Computed values

[PET-MAD-S 1.6 (machine-learned potential)] Hg2SnSiAs4 in I-4, tetragonal, -1% (001) biaxial strain: atomic volume = 26.1 A^3/atom
[r²SCAN] Fr2TlIn3Cl6 in Amm2, orthorhombic (remark: doubtful: the cells may differ in a second way, such as a distortion that only some of them made, so their differences needn't come from the stated change): atomic volume = 37.5 A^3/atom
[r²SCAN] LiAuH2 in R-3m, rhombohedral, ε_[11-20] = -1%, uniaxial: atomic volume = 10.6 A^3/atom
[HSE] SrZnGeS4 in I-4, tetragonal: atomic volume = 24.1 A^3/atom
[TM] alpha-Ti in P63/mmc: atomic volume = 17.2 A^3/atom [lab value: volume = 17.66 Å³/atom (diffraction)]
[LDA] CaGaAlSe2S2 in P21: atomic volume = 23.4 A^3/atom
[LDA] Mg2Zn2S3Te in P3m1, trigonal, P = 6 GPa: atomic volume = 20.6 A^3/atom
[vdW-DF3-opt2] MoPt2-type VNi2, ε_[001] = +1%, uniaxial: atomic volume = 11.2 A^3/atom [lab value: unstrained VNi2 (Immm): volume = 11.57 Å³/atom (diffraction)]
[GGA-PBEsol] LiTaS3 in R3c, rhombohedral: atomic volume = 18.5 A^3/atom
[WC] TaNbPt3 in Cmcm, orthorhombic: atomic volume = 15.9 A^3/atom
[PET-MAD-S 1.6 (machine-learned potential)] Sc2InN3 in P-3m1, -3.6% biaxial strain in the (0001) plane: atomic volume = 11.1 A^3/atom
[r²SCAN] Cu2B2S3Se in C2, +2% biaxial strain in the (001) plane: atomic volume = 15.1 A^3/atom
[SOGGA] CaMgPd6 in P4/mmm, tetragonal: atomic volume = 15.6 A^3/atom
[GGA-PBEsol] InAl3P2SbAs in Cm, monoclinic: atomic volume = 24.2 A^3/atom
[GGA-PBEsol] YLuH4S4Cl2 in Pm, monoclinic: atomic volume = 17.5 A^3/atom
[LDA] CdZn3S3Te in P3m1, trigonal: atomic volume = 22.1 A^3/atom